We ran LDA (VWN) on hcp copper (-1.6% biaxial strain in the (0001) plane) and found that its mean density of states in a window of roughly ±0.2 eV centred on E_F is 0.322 states/eV per atom and its average v_F is 10.11 10⁵ m/s.

When HfTiO4 [P21/m] is calculated with PBEsol, the reciprocal of the direction-averaged inverse hole effective mass is 1.784 m₀.

When hexagonal WMo2N3 [P63/mmc] (at 5 GPa) is calculated with r2SCAN, the ΔV/V is -1.284 %.

When trigonal selenium [P3121] (at 4.5 GPa) is calculated with r2SCAN (remark: doubtful: it includes the strain energy of another functional's geometry), the relative enthalpy ΔH vs. the C2/m polymorph is -122.9 meV/atom.

When tetragonal Sr2ZrSnO6 [P4/m] is calculated with PW91, the reciprocal of the direction-averaged inverse hole effective mass is 1.152 m₀.

When Cd2SnSiO6 [R3] (-3.6% biaxial strain in the (10-10) plane) is calculated with PBEsol, the length of lattice vector c is 14.27 Å, the calculated density is 6.933 g cm⁻³, the mean nearest-neighbour (NN) spacing is 1.897 Å, the shortest O–neighbor distance in the first coordination shell is 1.764 Å, the longest O bond length in the first coordination shell is 2.180 Å and the ε_zz (z normal to the (10-10) plane) is 3.199 %.

When trigonal MnZn4S5 [P3m1] is calculated with PBE, the volume per atom is 21 A^3/atom.

We ran PBE0 on tetragonal ordered Rb0.5K0.5Cl [P4/mmm] (-2.4% uniaxial strain along [001], other dimensions held) and found that its computed direct band gap is 7.031 eV.

We ran SevenNet-l3i5 (machine-learned potential) on orthorhombic Si2P2O [Cmc21] and found that its volume per atom is 18 A^3/atom.

When AlB2-type hafnium diboride [P6/mmm] is calculated with PW91, the lowest optical-branch frequency at the BZ center (negative for an imaginary mode) is 440.2 cm^-1.

We ran r2SCAN on a freestanding sheet of tin monoxide (+1% uniaxial strain along a shortest lattice vector, other dimensions held) and found that its IP is 5.8 eV.

We ran GFN1-xTB (tight binding) on hexagonal ordered Si0.5Ge0.5 [P63mc] (-4.5% biaxial strain in the (0001) plane, other dimensions held) and found that its lowest optical-branch frequency at the BZ center (negative for an imaginary mode) is 37.68 cm^-1.

We ran revTPSS on tetragonal MnFePt6 [P4/mmm] and found that its magnetization M is 1.1 μB/atom.

When CaZn2Sb2 [P-3m1] (+1.5% biaxial strain in the (0001) plane) is calculated with PET-MAD-S 1.6 (machine-learned potential), the E_strain is 3.616 meV/atom and the average of the two in-plane principal stresses (tension taken as positive) is 1.492 GPa.

We ran PBEsol on rhombohedral GaAlPAs [R3m] (-0.5% biaxial strain in the (11-20) plane) and found that its volume per atom is 21 A^3/atom.

In experiments on SnO2 (P42/mnm), the band gap is 3.6 eV (bulk). When anatase-type tin dioxide [I41/amd] is calculated with HSEsol, the computed direct band gap is 3.579 eV.

When hexagonal Cu4C2N3F3 [P-62m] is calculated with LDA, the volume per atom is 12 A^3/atom.

When orthorhombic MgZn2O3 [Cmc21] (+3% biaxial strain in the (001) plane, other dimensions held) is calculated with PBEsol (remark: doubtful: the differences between the cells may be largely numerical noise or rounding), the reciprocal of the direction-averaged inverse hole effective mass is 0.712 m₀.

In the lab, In0.5Ga0.5N (alloy, wurtzite, P63mc) shows a band gap of 1.75 eV (film, 295 K, optical absorption). When orthorhombic ordered In0.5Ga0.5N [Pmc21] is calculated with HSE06@PBE, the computed direct band gap is 1.570 eV.

We ran PBEsol on CaMnFeP2 [I-4m2] (+2% biaxial strain in the (001) plane, other dimensions held) and found that its mean nearest-neighbour (NN) spacing is 2.382 Å, its shortest P–neighbor distance in the first coordination shell is 2.207 Å and its longest P bond length in the first coordination shell is 2.207 Å.

We ran PBE on trigonal K3Cl2Br [P-3m1] (+1% biaxial strain in the (0001) plane) (remark: without LO-TO splitting) and found that its highest optical phonon frequency at Γ is 121 cm^-1.

We ran PBEsol on hollandite-type RbRu4O8 (+3.6% biaxial strain in the (001) plane) and found that its ε_zz (z normal to the (001) plane) is -1.794 %.

When rhombohedral ordered GeS0.5Se0.5 [R-3m] is calculated with PET-OMAD-S (machine-learned potential), the elastic modulus C44 is 58.94 GPa, the Voigt-Reuss-Hill Poisson ratio ν_VRH is 0.274, the longitudinal acoustic velocity (polycrystalline average) is 4.626 km/s, the isotropic aggregate V_S is 2.582 km/s and the elastic Debye temperature θ_D is 314.0 K.

In the lab, Rh (Fm-3m) shows a shear modulus of 150 GPa (298 K), a Young's modulus of 378.93 GPa (A1), a C11 of 413 GPa (fcc, 300 K), a C12 of 194 GPa (single crystal), a C44 of 184.1 GPa (single crystal, 300 K) and a Poisson's ratio of 0.26 (fcc, 293 K). We ran GFN1-xTB (tight binding) on Rh [Fm-3m] and found that its G_VRH is 86.39 GPa, its Young's modulus (Voigt–Reuss–Hill average) is 225.5 GPa, its elastic modulus C11 is 299.4 GPa, its elastic modulus C12 is 140.0 GPa, its elastic modulus C44 is 91.14 GPa and its Voigt-Reuss-Hill Poisson ratio ν_VRH is 0.305.

When SnGeTe2 [P4/mmm] (+2% biaxial strain in the (001) plane) is calculated with vdW-DF2, the volume per atom is 36 A^3/atom.

When Re3B [Cmcm] (+3% uniaxial strain along [010]) is calculated with LDA, the mean density of states in a window of roughly ±0.2 eV centred on E_F is 0.552 states/eV per atom.

We ran PBEsol on rhombohedral ordered In0.8Al0.2As [R3m] and found that its formation energy per atom is -0.2 eV/atom.

When In3AlP3As [R3m] is calculated with PBE, the volume per atom is 26 A^3/atom.

We ran MACE-MPA-0 (machine-learned potential) on rhombohedral Ca8ZnCdO10 [R-3m] and found that its formation energy per atom is -2.7 eV/atom.

In the lab, unstrained YBi2O4Cl (P4/mmm) shows a volume of 16.46 Å³/atom (diffraction). When tetragonal YBi2O4Cl [P4/mmm] (+0.75% biaxial strain in the (110) plane) is calculated with PBEsol, the volume per atom is 17 A^3/atom.

When monoclinic Ba2LaNbO6 [C2/m] (-2% biaxial strain in the (100) plane) is calculated with HSE06@PBE, the computed direct band gap is 5.174 eV.

We ran optB88-vdW on orthorhombic Pb11Bi [Pmm2] (-1.6% uniaxial strain along [001]) and found that its computed band gap is 0.0 eV.